| compound | symmetry | system | method | result | expt. |
|---|---|---|---|---|---|
| cesium lead bromide CsPbBr₃ | Amm2, no. 38 | uniaxial ε_[010] = +2.4%, ε_⊥ = 0 | DFT (PBEsol) | computed smallest direct gap 1.744 eV | - |
| ordered Ge₀.₅Si₂.₅N₄ | Pm, no. 6 | - | DFT (PBEsol) | volume 11 Å³ per atom | - |
| ε-FeSi | P213 | +1.6% uniaxial strain along [111] | r2SCAN meta-GGA | volume 11 Å³ per atom | - |
| lead zirconium oxide PbZrO₃ | P4mm, no. 99 | - | HSE06 hybrid DFT | computed band gap 3.2 eV | - |
| Hf2MoN3 | P-3m1 | on the lattice of Ti2MoN3 | DFT (PBE) | density of states within about 0.2 eV of the Fermi level 0.372 states/eV per atom | - |
| Fe3Pt4Ni5 | Pmmm | +1.2% uniaxial strain along [001] | DFT (PBEsol) | lattice constant a 3.613 Å; lattice constant b 3.680 Å; lattice constant c 11.18 Å; density 13.87 g/cm³; mean distance to the nearest neighbour 2.560 Å; shortest distance from Pt to its first shell of neighbours 2.553 Å | - |
| scandium copper indium oxide ScCu₂InO₄ | C2/m, no. 12 | under biaxial strain of +1% in the (010) plane | PBEsol+U | electron effective mass 0.46 electron masses | - |
| B₁₂PbGe | P4/mmm, no. 123 | - | HSE06 hybrid DFT | computed smallest direct gap 0.969 eV | - |
| ordered W₀.₅Mo₀.₅Te₂ | P-6m2, no. 187 | - | PET-OMat-S+D3(BJ) (machine-learned potential) | volume 24 Å³ per atom | - |
| Hf₂CN | C2/m, no. 12 | ordered P-3m1 structure | PET-OMAD-S (machine-learned potential) | energy relative to the C2/m order 4.583 meV/atom | - |
| B2 MgAg | Pm-3m, no. 221 | - | PW91 | volume 18 Å³ per atom | volume 18.00 Å³/atom (diffraction) |
| yttrium niobium oxide YNbO₄ | P2₁/c, no. 14 | under biaxial strain of -1% in the (100) plane | HSE06@PBE | computed band gap 4.2 eV | unstrained YNbO4 (C2/c): optical gap 4.3 eV (luminescence excitation spectrum) |